Calculated properties

When CoIn8 (space group P-62m) is calculated with GGA-PBEsol, the volume is 22.8 Å³ per atom.

When IrPt5 (space group C2/m) (at 12 GPa) is calculated with HSE, the volume is 14.4 Å³ per atom.

We ran GGA-PBEsol on NiMoSb2 (space group P6_3/mmc) and found that its volume is 18.3 Å³ per atom.

We ran r²SCAN on Ta4AlSn (space group I422) and found that its volume is 18.2 Å³ per atom.

When B2 AgSc (space group Pm-3m) is calculated with r²SCAN, the volume is 20.0 Å³ per atom. As measured, it has a volume of 19.86 Å³/atom (diffraction).

When C23H11F5O2S2 (space group P-1) (at 2 GPa) is calculated with DFT-LDA, the volume is 9.0 Å³ per atom. As measured, C23H11F5O2S2 (P-1) at ambient pressure has a volume of 11.21 Å³/atom (293 K, diffraction).

We ran HISS on Ti2W2Cu3 (space group P3m1) and found that its volume is 14.0 Å³ per atom.

We ran r²SCAN on Pd2AuBi4 (space group R-3m) (at 2 GPa) and found that its volume is 24.6 Å³ per atom.

We ran GGA-PBEsol on La3Li2Sn2 (space group Immm) and found that its volume is 28.3 Å³ per atom.

When TaCr2AlC2 (space group P6_3/mmc) is calculated with r2SCAN+rVV10, the volume is 11.7 Å³ per atom.

We ran r²SCAN on Lu2RhCuGe4 (space group Amm2) (-1% uniaxial strain along [010]) and found that its volume is 18.1 Å³ per atom.

We ran GGA-PBEsol on Cu2PbSe2Te (space group Imm2) and found that its volume is 25.3 Å³ per atom.

When TaNbFe4 (space group P-3m1) is calculated with r²SCAN, the volume is 13.6 Å³ per atom.

When V3Mo3Ge2 (space group Pmm2) is calculated with MACE-MPA-0 (machine-learned potential), the volume is 14.4 Å³ per atom.

When K2HfPoO6 (space group Fm-3m) is calculated with GGA-PBEsol, the volume is 13.7 Å³ per atom.

When KLaSn2O6 (space group P4/mmm) (+2.4% uniaxial strain along [100]) is calculated with SCAN, the volume is 13.5 Å³ per atom.

When NiPd3Au3Al (space group C222) is calculated with EAM (force field) (remark: doubtful: it relaxed to a cell whose proportions differ from the given one's by over 8%), the volume is 15.4 Å³ per atom.

When bismuth telluride (Bi2Te3) (space group R-3m) (at 1 GPa) is calculated with r²SCAN, the volume is 32.9 Å³ per atom. Experimentally, Bi2Te3 (R-3m) at ambient pressure has a volume of 33.95 Å³/atom (diffraction).

When SrLaPt2P2 (space group P-3m1) (-1% biaxial strain in the (0001) plane) is calculated with r²SCAN, the volume is 21.3 Å³ per atom.

We ran rVV10 on C26H12Br4GaS14 (space group P2_1/m) (+1.6% biaxial strain in the (001) plane) and found that its volume is 16.1 Å³ per atom. In the lab, unstrained C26H12Br4GaS14 (P21/m) shows a volume of 16.26 Å³/atom (298 K, diffraction).

We ran GGA-PBEsol on LaNiSb2 (space group P4/nmm) and found that its volume is 23.6 Å³ per atom.

We ran mBEEF on BeCdZnSe3 (space group Imm2) (-2.4% uniaxial strain along [010]) and found that its volume is 22.5 Å³ per atom.

When HfRh5 (space group Cmmm) (at 6 GPa) is calculated with PET-OMAD-S (machine-learned potential), the volume is 14.0 Å³ per atom.

When Pt4CuAl3 (space group P2/m) is calculated with HSE03, the volume is 14.1 Å³ per atom.